First-principles data

r2SCAN+D3(BJ) gives rhombohedral Mg2Zn3Al [R-3m, #166] a density of states within about 0.4 eV of the Fermi level of 0.294 states/eV per atom.
r2SCAN gives rhombohedral Ga5N3As2 [R3m, #160] (under biaxial strain of -2% in the (10-10) plane) an energy relative to the unstrained cell of 9.468 meV/atom and a mean in-plane stress, positive in tension of -4.904 GPa.
PET-MAD-S 1.6 (machine-learned potential) gives hexagonal ordered Cs0.5Rb0.5Br [P-6m2, #187] (superlattice with 1/1 periodicity) a volume of 44.9 Å³/atom.
PBEsol predicts that Rh2NiZn4 [I4/mmm] has a formation energy of -0.31 eV/atom.
HSE06 gives trigonal ordered Fr3TeSe0.5S0.5 [P3, #143] a lattice constant a of 9.795 Å, a lattice constant c of 6.091 Å, a density of 5.592 g/cm³ and a mean distance to the nearest neighbour of 3.430 Å.
rev-vdW-DF2 predicts that orthorhombic AuAlS2 [Pccm, #49] has a lowest optical phonon at the zone centre (negative if imaginary) of 44.79 cm⁻¹, a mean lattice thermal conductivity at 300 K of 7.697 W/(m K) and a mean lattice thermal conductivity at 300 K with a single isotope of each element of 7.742 W/(m K).
MACE-MPA-0 (machine-learned potential) predicts that CaMg5As4 [P-3m1] (-4.5% biaxial strain in the (10-10) plane, other dimensions held) has an energy relative to the unstrained cell of 37.94 meV/atom and a mean in-plane stress, positive in tension of -6.592 GPa.
MS-PBEl gives orthorhombic Cu2HgGeS2Te2 [Fmm2, #42] (remark: doubtful: it includes the strain energy of another functional's geometry) a formation energy of -0.12 eV/atom.
BLYP predicts that hexagonal CaNiZn4 [P-6m2, #187] has a volume of 17.9 Å³/atom.
HSE06 predicts that In2Ga4As3Sb3 [P3m1] has a calculated smallest direct gap of 0.179 eV.
PBEsol predicts that cubic Ti2IrRh [Fm-3m, #225] has a volume of 14.6 Å³/atom.
PBEsol gives trigonal Cd3Zn3S5Se [P3m1, #156] a mean electron effective mass of 0.13 m_e.
r2SCAN predicts that AuInTe2 [I-42d] has a lattice constant a of 6.440 Å, a lattice constant c of 12.87 Å, a density of 7.056 g/cm³ and a mean distance to the nearest neighbour of 2.765 Å.
As measured, MnGe (P213) has an ordered moment of 1.81 μB (for Mn, in a model of a helix of constant moment, at 1.8 K, by neutron diffraction, on a powder). r2SCAN predicts that cubic manganese monogermanide [P213, #198] (external pressure of 15 GPa) has a density of states within about 0.2 eV of the Fermi level of 0.342 states/eV per atom, a spin polarisation near the Fermi level of -29.99 % and a largest spin moment on one atom of 2.388 μB.
LDA gives tetragonal Mg2La3In [P4/mmm, #123] (remark: doubtful: it includes the strain energy of another functional's geometry) a formation energy of -0.24 eV/atom.
r2SCAN+rVV10 predicts that triclinic ZnPSe2S [P-1, #2] has an energy of mixing from ZnPS3 and ZnPSe3 in the R-3 structure of 3.597 meV/atom.
HLE16 gives trigonal ordered Cd0.5Zn0.5S0.25Te0.75 [P3m1, #156] a hole mass (harmonic mean over directions) of 0.438 m_e.
HSE06 gives monoclinic Na2YScSe3S [Pm, #6] a bulk modulus of 45 GPa.
HSE06 predicts that orthorhombic Mg5CdTeS2Se3 [Pmm2, #25] has an energy of mixing from Mg5CdS3Se3 and Mg5CdTe3Se3 in the Pmm2 structure of 22.36 meV/atom.
PBEsol predicts that tetragonal AgCu2PSe4 [I-42m, #121] has a lowest optical phonon at the zone centre (negative if imaginary) of 16.92 cm⁻¹.
EAM (force field) predicts that orthorhombic TaW3Mo4 [Pmmm, #47] (under biaxial strain of -1.5% in the (100) plane) has a volume of 15.8 Å³/atom.
r2SCAN gives Ga2AlAs3 [I-4m2] a lattice constant a of 4.014 Å, a lattice constant c of 16.98 Å, a density of 4.749 g/cm³, a mean distance to the nearest neighbour of 2.454 Å, a shortest distance from As to its first shell of neighbours of 2.453 Å and a longest distance from As to its first shell of neighbours of 2.459 Å.
HSE06 gives trigonal Nb2V2CN3 [P3m1, #156] (remark: doubtful: it includes the strain energy of another functional's geometry) a formation energy of -0.86 eV/atom.
PBEsol predicts that rhombohedral AuRhS2 [R-3m, #166] has a formation energy of -0.43 eV/atom.
r2SCAN gives tetragonal Hf2TiC3 [I4/mmm, #139] a density of 10.35 g/cm³, a mean distance to the nearest neighbour of 2.222 Å, a lattice constant a of 3.223 Å, a lattice constant c of 13.61 Å and a mean distance from the Ti site to its 6 nearest neighbours of 2.257 Å.
Hartree-Fock gives rhombohedral ordered Mg0.2Cd0.8S0.4Se0.6 [R3m, #160] (under uniaxial strain of -1.5% in the [0001] direction) a calculated band gap of 7.69 eV.
r2SCAN gives monoclinic ordered Al0.5In0.5As0.25Sb0.75 [C2, #5] a formation energy of -0.31 eV/atom.
N12 predicts that monoclinic Fe2Pt3Ni [C2/m, #12] has a calculated band gap of 0.00 eV.
Measurements on ZnO (P63mc) find a highest zone-centre phonon of 552 cm⁻¹ (the silent B1 mode, at 10 K, by inelastic neutron scattering, on a single crystal). LDA predicts that wurtzite ZnO [P63mc] (-3% biaxial strain in the (10-10) plane) (remark: without LO-TO splitting) has a highest zone-center phonon frequency of 560 cm-1.
HSE06 gives trigonal InB5P3Sb3 [P3m1, #156] a lowest optical phonon at the zone centre (negative if imaginary) of 24.99 cm⁻¹.
Experiment gives unstrained ZnS (sphalerite, F-43m) a band gap of 3.6 eV (at Γ). LC-ωPBE predicts that trigonal zinc sulfide [P3m1, #156] (shear strain of +1.8% between the [0001] and [1-100] directions) has a calculated smallest direct gap of 8.369 eV.
PBEsol predicts that trigonal In6PAs2Sb3 [P3m1, #156] has a calculated band gap of 0.00 eV.